| compound | space group | case | observed | theory | remark | V/N [Å³ per atom] |
|---|---|---|---|---|---|---|
| ZnS | P3m1, No. 156 | - | ZnS (P63mc): volume 19.81 Å³/atom (diffraction) | GGA-PBE | - | 20.2 |
| alpha-InI3O9 | - | - | volume 15.97 Å³/atom (293 K, diffraction) | GGA-PBE | - | 17.2 |
| Na2TaNbO6 | P4/mmm, No. 123 | - | - | PET-OMAD-S (machine-learned potential) | - | 12.3 |
| RuNiCu3 | I4mm | -2.4% biaxial strain in the (110) plane | - | r²SCAN | - | 11.6 |
| CuSbSe2 | Pmn21, No. 31 | - | - | PBE+D3(BJ) | - | 21.1 |
| m-ZrO2 | - | (010) biaxial strain, ε = -0.75% | unstrained ZrO2 (P21/c): volume 11.88 Å³/atom (diffraction) | DFT-LDA | - | 11.1 |
| LiSbO2 | P4mm | - | - | PBE+D3(BJ) | - | 13.9 |
| L12 AuCu3 | - | +1% [001] uniaxial strain | unstrained AuCu3 (Pm-3m): volume 13.08 Å³/atom (diffraction) | GGA-PBEsol | - | 12.8 |
| Cd2SSe | P-4m2 | +1.5% biaxial strain in the (110) plane | - | DFT-LDA | - | 26.1 |
| Ta2CN | P3m1, No. 156 | (0001) biaxial strain, ε = -2% | - | GGA-PBE | - | 13.3 |
| SrScCuS3 | Cmcm, No. 63 | - | - | AM05 | - | 19.6 |
| Pb2SSe | Pmm2, No. 25 | -0.5% [010] uniaxial strain | - | PET-OMAD-S (machine-learned potential) | doubtful | 27.0 |